Computed values

Task: estimate the PET-MAD-S 1.6 (machine-learned potential) result for InAlN2 [P3m1] (+1% uniaxial strain along [0001]).
Answer: volume 12.9 Å³/atom

Task: estimate the HSE06 result for TiNi<sub>4</sub> [I4/m] (remark: without LO-TO splitting).
Answer: top optical phonon 243 cm-1

Q: What does PBEsol give for GaAlNAs [P222<sub>1</sub>] (+2% isotropic strain within the (010) plane)?
A: The calculated band gap is 0.00 eV.

Q: What does HSE06 give for Cd3Zn3S2Se4 [P3m1] (+0.8% uniaxial strain along [1-100])?
A: The mean transverse strain is -0.251 %.

Q: What does PBEsol give for Sc<sub>2</sub>InAl<sub>3</sub>N<sub>6</sub> [P-3m1] (remark: without LO-TO splitting)?
A: The top optical phonon is 734 cm-1.

Q: What does PBEsol give for Ru5Ge [P2/m] (-1% uniaxial strain along [010]) (remark: doubtful: it relaxed to a cell whose proportions differ from the given one's by over 8%; without LO-TO splitting)?
A: The top optical phonon is 247 cm-1.

Q: What does PET-MAD-S 1.6 (machine-learned potential) give for MgSc<sub>3</sub>Pt<sub>2</sub> [P4/mmm]?
A: The lowest optical phonon at the zone centre (negative if imaginary) is 64.45 cm⁻¹.

Experiment gives CdSiO3 (P21/c) a band gap of 5.1 eV (powder, 10 K, synchrotron UV-VUV luminescence excitation edge).
Task: estimate the AK13 result for CdSiO3 [R-3].
Answer: calculated band gap 3.56 eV

Q: What does PBEsol give for Li6H5F [C2/m]?
A: The static permittivity is 11.4.

Task: estimate the MACE-MPA-0 (machine-learned potential) result for Ta<sub>4</sub>MoPd [P4/mmm].
Answer: volume 17.3 Å³/atom

Q: What does PBEsol give for Ti<sub>3</sub>NbRu [R3m]?
A: The longitudinal speed of sound in a polycrystal is 5.854 km/s, the transverse speed of sound in a polycrystal is 2.972 km/s and the elastic Debye temperature is 396.6 K.

Task: estimate the vdW-DF3-opt1 result for TiPb<sub>2</sub>S<sub>3</sub>Se<sub>3</sub> [P3m1].
Answer: calculated band gap 0.00 eV

Task: estimate the PBEsol result for Ti<sub>3</sub>WIn<sub>2</sub> [P4/mmm].
Answer: energy of formation -0.21 eV/atom

Task: estimate the r2SCAN result for MgPbSe<sub>2</sub> [Pmn2<sub>1</sub>].
Answer: volume 27.2 Å³/atom

Task: estimate the HSE06 result for RbLiSnCl6 [P312] (-0.8% biaxial strain in the (0001) plane).
Answer: volume 30.5 Å³/atom

Q: What does HISS give for Pb<sub>4</sub>SeTe<sub>3</sub> [P4/mmm]?
A: The volume is 33.1 Å³/atom.